First-principles data

Q: What does PBE give for tungstia (Im-3)?
A: The cell parameter a is 7.668 Å, the calculated density is 6.830 g/cm³, the average nearest-neighbor distance is 1.917 Å, the minimum first-shell coordination distance d_min of O is 1.917 Å and the longest O bond length in the first coordination shell is 1.917 Å.
Experiment gives WO3 (P21/c) a density of 7.16 g/cm³.

Task: estimate the PBE+D3(BJ) result for SbScSe₂Te (R3m).
Answer: cell parameter a 3.983 Å, unit-cell parameter c 28.62 Å, calculated density 5.728 g/cm³ and average nearest-neighbor distance 2.790 Å

Task: estimate the GLLB-SC result for GeS2 (I-42d) (+2% uniaxial strain along [110]).
Answer: calculated band gap 4.23 eV
As measured, unstrained GeS2 (amorphous) has an optical gap of 3.2 eV (298 K, approximate).

Task: estimate the PBEsol result for a 2D sheet of platinum(IV) selenide (+2.4% uniaxial strain in its plane, at right angles to a shortest lattice vector).
Answer: EA 4.41 eV

Task: estimate the SevenNet-l3i5 (machine-learned potential) result for In₄GaSb₅ (Cm) (-2.4% biaxial strain in the (001) plane).
Answer: E_strained − E_unstrained 6.473 meV/atom and mean in-plane stress (negative in compression) -1.234 GPa

Task: estimate the PBE result for Al₃N₂As (P3m1).
Answer: bulk modulus K 114 GPa

Task: estimate the PBEsol+D3 result for CuP₂SbSe₆ (C2) (remark: doubtful: it includes the strain energy of another functional's geometry).
Answer: formation energy from the elements -0.09 eV atom⁻¹

Q: What does PBE give for In2Ga3Al3N8 (Pm) (+3.38% shear strain between [001] and [010]) (remark: doubtful: the differences between the cells may be largely numerical noise or rounding)?
A: The CBM effective mass is 0.18 m_e.

Task: estimate the PBEsol result for Ag2Cu7Sn3 (P3m1).
Answer: volume per atom 15.0 Å³/atom

Q: What does PBEsol+U give for cubic PbTiO3 (Pm-3m)?
A: The volume per atom is 12.2 Å³/atom.
Measurements on PbTiO3 (P4mm) find a volume of 12.62 Å³/atom (298 K, diffraction).

Q: What does PBE give for WMoN2 (P3m1) (-1% biaxial strain in the (0001) plane)?
A: The volume per atom is 10.0 Å³/atom.

Q: What does LDA give for AuCuO (Cmme) (at 3 GPa)?
A: The volume per atom is 14.0 Å³/atom.

Task: estimate the PBEsol result for lutetium orthoaluminate (Imma) (+1.5% shear strain between [100] and [010]).
Answer: CBM effective mass 0.61 m_e

Task: estimate the PW91 result for W₃MoSi₈ (C2/m).
Answer: calculated band gap 0.00 eV

Task: estimate the PET-MAD-S 1.6 (machine-learned potential) result for Pd₂GeBi (Cm) (-0.5% uniaxial strain along [100]).
Answer: volume per atom 19.5 Å³/atom

Task: estimate the PBE+D3(BJ) result for SnGeF₈ (C2/m) (+2% uniaxial strain along [010], other dimensions held).
Answer: average nearest-neighbor distance 1.865 Å, minimum first-shell coordination distance d_min of Sn 1.892 Å and longest Sn bond length in the first coordination shell 2.086 Å